Calculated properties

Within r2SCAN, Y2ScInP4 (I-4m2) is found to have a volume of 21.7 Å³ per atom. Within PET-MAD-S 1.6 (machine-learned potential), V3Ru3Ga2 (R3m) is found to have a volume of 13.5 Å³ per atom. Within PBEsol, TaNiGa (P-62m) is found to have a volume of 13.9 Å³ per atom. Within HSE06, MoGe2 (P6222) is found to have a volume of 14.8 Å³ per atom. When MoGe2 (Pnma) is measured, the volume is 15.65 Å³/atom (diffraction). Within SevenNet-0 (machine-learned potential), Co2NiCu3Sn2 (Pm) is found to have a volume of 13.5 Å³ per atom. HfTa2TiO8 (P2/m) (at 2.5 GPa) was studied in r2SCAN, where its volume equals 11.7 Å³ per atom. Within LDA, HfW2Se8 (P-3m1) is found to have a volume of 27.0 Å³ per atom. Within PBEsol, ZnCdSbN3 (Cm) is found to have a volume of 14.3 Å³ per atom.